Calculations on an ultrathin sheet of ScGaS₃ (two layers, parallel, S over a deeper S) with PBE+D3(BJ) yield a lattice constant a of 3.693 Å, a mean distance to the nearest neighbour of 2.340 Å, a height between the outermost atoms of 15.07 Å and a spacing of the two layers' centres of 9.042 Å.

Calculations on TiCrN₂ in P4/nmm (4 + 4 superlattice) with PBEsol (remark: not the ground state) yield a volume of 8.9 Å³/atom.

With PBE, we obtain for BaAl₂PbSi in P3m1 a density of states within about 0.4 eV of the Fermi level of 0.325 states/eV per atom.

Calculations on an ultrathin sheet of GeC with SCAN yield an ionization potential of 5.03 eV.

With PBE, we obtain for HfZrTi₂Ge₄ in Pmm2 (1 + 1 superlattice) a volume of 17.9 Å³/atom.

With PBE, we obtain for In2B2N2SbAs in R3m (1 + 1 superlattice) a density of states within about 0.4 eV of the Fermi level of 0.089 states/eV per atom.

Calculations on a sheet of SnS2 with HSE06@PBE yield an electron affinity of 4.94 eV.

Calculations on an ultrathin sheet of WSe₂ with PW91 yield an ionization potential of 5.04 eV.

With WC, we obtain for Ga₂Al₂Se₃S₃ in P1 (2 + 2 superlattice) an electron effective mass of 0.22 m_e.

With PBE+D3(BJ), we obtain for an ultrathin sheet of Pt₃Se₄Te₂ (two layers, parallel, Se over Pt) (remark: doubtful) a density of states within about 0.2 eV of the Fermi level of 0.268 states/eV per atom.

With PBE+D3(BJ), we obtain for a sheet of BiSbSe3 (two layers, turned 180°, Se over Se) a calculated smallest direct gap of 0.667 eV.

Calculations on CuGaO₂ in P3m1 with MACE-MPA-0 (machine-learned potential) yield a shear modulus (Hill average) of 15.88 GPa, a Young's modulus (Hill average) of 41.98 GPa, an elastic constant C11 of 100.8 GPa, an elastic constant C12 of 55.99 GPa, an elastic constant C13 of 15.14 GPa and an elastic constant C33 of 39.22 GPa.

With PBE, we obtain for MoWSi₂C₄ in P3m1 (1 + 1 superlattice) a density of states within about 0.4 eV of the Fermi level of 0.420 states/eV per atom.

With PBEsol, we obtain for Cs2Sn2IBr4Cl in P4/mmm (2 + 2 superlattice) a calculated band gap of 0.28 eV.

With PBE, we obtain for MnFeCoNi in Pmmm (2 + 2 superlattice) a density of 8.172 g/cm³, a mean distance to the nearest neighbour of 2.443 Å, a lattice constant a of 2.901 Å, a lattice constant b of 4.033 Å, a lattice constant c of 15.87 Å and a mean distance from Co to its 8 nearest neighbours of 2.473 Å.

With EAM (force field), we obtain for Ta in Im-3m a volume of 18.0 Å³/atom. Measurements on Ta (Im-3m) find a volume of 18.01 Å³/atom (diffraction).